Computed values

compound; symmetry; case; functional; remark; result; experiment
BeAg2I4; I-42m; (101) surface, 5.6 Å film; SCAN+rVV10; -; EA 3.0 eV; -
tetragonal Ti-Nb-Ru compound Ti3Nb2Ru5; #123; -; PET-OMat-S (machine-learned potential); -; E_form -0.5 eV per atom; -
trigonal potassium magnesium cobalt hydride (K2MgCoH6); #147; neutral K-site vacancy, 30 atoms/cell; HSEsol; -; density of states N(E) averaged over approximately EF ± 0.4 eV 0.186 states/eV per atom; -
orthorhombic W-Cr compound WCr(001) surface; #74; film thickness 12.8 Å; BLYP; doubtful: it includes the strain energy of another functional's geometry; surface energy γ 2.5 J/m^2; -
Sb3AsSe8; Cm; -; LDA; -; effective mass of electrons 0.28 m_0; -
stannite Cu2CdGeSe4; I-42m; -; HSE06; -; computed occupied-unoccupied gap 0.862 eV; -
fergusonite LaNbO4; -; -; CAM-B3LYP; doubtful: the cell's symmetry or starting geometry may have kept it from a lower structure; "computed largest energy gap near the Fermi level 9.079 eV; computed occupied-unoccupied gap 9.079 eV"; optical gap = 4.35 eV (from a fit that allows for excitons, at an unstated temperature, by diffuse reflectance, on a powder)
HfAuAl; P-6m2; (11-20) surface, 4.4 Å film; PBEsol; -; surface energy γ 1.8 J/m^2; -
LiAuS2; C2/m; (100) surface, 6.7 Å film; MS0; -; computed energy gap 1.4 eV; -
orthorhombic RbO4Br(100) surface; #62; film thickness 9.4 Å; PBEsol; -; ionization potential 7.2 eV; -
orthorhombic Ba-Sr-Pd-Au compound Ba7SrPd2Au6; #42; -; MACE-MPA-0 (machine-learned potential); -; E_form -0.7 eV per atom; -
tetragonal barium lead palladium oxide (Ba2PbPdO4); #139; -; MACE-MPA-0 (machine-learned potential); doubtful: the cell and its end members may not have kept one structure; energy of mixing ΔE_mix (reference states: Ba3PdO4 and Pb3PdO4, both in space group I4/mmm) -68.77 meV atom⁻¹; -
orthorhombic Ti-Tl compound Ti5Tl3; #65; -; PBEsol; -; atomic volume 18 Å3/atom; -
Li2Mn2TiSe6; P-31m; -; r2SCAN+rVV10; -; net spin moment 0.7 Bohr magnetons per atom; -
monoclinic Nb5WCN5; #8; neutral N-site vacancy (site 4 of 5), 36 atoms/cell; HSE06; -; density of states N(E) averaged over approximately EF ± 0.4 eV 0.163 states/eV per atom; -
ScInZnSe3; Cmcm; (110) surface, 7.5 Å film; HISS; -; computed Eg (direct) 2.994 eV; -